Simulation summary

Task: estimate the AM05 result for PbCdSSe (R3m, #160) (remark: without LO-TO splitting).
Answer: highest zone-center phonon 204 cm⁻¹

Q: What does DFT-LDA give for SnGe (F-43m, #216) (under an applied pressure of 3 GPa) (remark: without LO-TO splitting)?
A: The highest zone-center phonon is 247 cm⁻¹.

Q: What does DFT (PBE) give for niobium digermanide (I4/mmm, #139) (remark: without LO-TO splitting)?
A: The highest zone-center phonon is 211 cm⁻¹.

Task: estimate the MACE-MPA-0 (machine-learned potential) result for SnGeO<sub>4</sub> (Cmmm, #65) (remark: without LO-TO splitting).
Answer: highest zone-center phonon 733 cm⁻¹

Task: estimate the PET-MAD-S 1.6 (machine-learned potential) result for Zn<sub>3</sub>CdF<sub>8</sub> (C2/m, #12) (remark: without LO-TO splitting).
Answer: highest zone-center phonon 510 cm⁻¹

Task: estimate the r2SCAN meta-GGA result for lead indium niobate (Amm2, #38) (remark: without LO-TO splitting).
Answer: highest zone-center phonon 744 cm⁻¹

Q: What does PET-MAD-S 1.6 (machine-learned potential) give for SnSb7 (R-3) (remark: without LO-TO splitting)?
A: The highest zone-center phonon is 127 cm⁻¹.

Q: What does DFT (PBEsol) give for mercury telluride (F-43m, #216) (remark: without LO-TO splitting)?
A: The highest zone-center phonon is 110 cm⁻¹.
Measurements on HgTe (zinc blende, F-43m) find a highest zone-centre phonon of 116 cm⁻¹ (film, 1.5 K, resonant Raman scattering).